InLi [Fd3̄m]
functional: r2SCAN meta-GGA
elastic constant C33: 49.3 GPa
elastic constant C44: 37.5 GPa
elastic constant C66: 37.5 GPa
experimental value: C44 = 26.36 GPa (single crystal, 293 K, ultrasonic)

δ′-LiAl3 [Pm-3m]
functional: revPBE+D3
elastic constant C33: 155 GPa
elastic constant C44: 51.8 GPa
elastic constant C66: 51.8 GPa

H-phase Ti₂CS
functional: revPBE+D3
elastic constant C33: 394 GPa
elastic constant C44: 199 GPa
elastic constant C66: 131 GPa

NbN (niobium nitride) [Fm3̄m]
functional: r2SCANh
elastic constant C33: 715 GPa
elastic constant C44: 80.2 GPa
elastic constant C66: 80.2 GPa
experimental value: C44 = 117 GPa (295 K, neutron scattering)

Bi₂ZnB₂O₇ (bismuth zinc oxyborate) [Pba2]
functional: rev-vdW-DF2
elastic constant C33: 170 GPa
elastic constant C44: 55.7 GPa
elastic constant C66: 45.2 GPa

Ca3Fe2Si3O12 [Ia-3d]
functional: PBE+D3
elastic constant C33: 256 GPa
elastic constant C44: 74.2 GPa
elastic constant C66: 74.2 GPa
experimental value: C44 = 85 GPa (andradite, garnet, single crystal, 298 K, 96 mol% andradite)

Be₂SiO₄ (beryllium silicate) [R3̄]
functional: r2SCAN+D3
elastic constant C33: 409 GPa
elastic constant C44: 91.8 GPa
elastic constant C66: 96.8 GPa
experimental value: C33 = 391 GPa, C44 = 91.4 GPa (phenacite, single crystal, 298 K)

Bi₂MnTe₄ (manganese bismuth telluride) [R3̄m]
functional: DFT-LDA
elastic constant C33: 55.9 GPa
elastic constant C44: 32.6 GPa
elastic constant C66: 25.5 GPa

Mn₂Al₃Si₃O₁₄H₃ [P2₁/m]
functional: r2SCAN meta-GGA
elastic constant C33: 282 GPa
elastic constant C44: 65.4 GPa
elastic constant C66: 92.9 GPa

sphalerite-type cadmium telluride
functional: r2SCANh
elastic constant C33: 52.5 GPa
elastic constant C44: 20.9 GPa
elastic constant C66: 20.9 GPa
experimental value: C44 = 19.94 GPa (zincblende, 298 K)

BeTe (beryllium telluride) [F4̄3m]
functional: BLYP
elastic constant C33: 91.0 GPa
elastic constant C44: 47.1 GPa
elastic constant C66: 47.1 GPa

akimotoite (magnesium metasilicate) [R3̄]
functional: r2SCAN0
elastic constant C33: 400 GPa
elastic constant C44: 117 GPa
elastic constant C66: 166 GPa
experimental value: C33 = 368 GPa (single crystal, Brillouin spectroscopy at room conditions), C44 = 106 GPa (ilmenite structure, 298 K), C66 = 152 GPa (ilmenite, single crystal)

forsterite (magnesium orthosilicate)
functional: optB86b-vdW
elastic constant C33: 314 GPa
elastic constant C44: 78.3 GPa
elastic constant C66: 66.0 GPa

BeAlSiO4(OH) [P21/c]
functional: SCAN
elastic constant C33: 329 GPa
elastic constant C44: 110 GPa
elastic constant C66: 82.6 GPa

FeBaSi₄O₁₀ [P4/ncc]
functional: PBE0
elastic constant C33: 95.4 GPa
elastic constant C44: 17.8 GPa
elastic constant C66: 46.6 GPa

kosmochlor (CrNaSi₂O₆)
functional: vdW-DF3-opt2
elastic constant C33: 275 GPa
elastic constant C44: 66.4 GPa
elastic constant C66: 96.8 GPa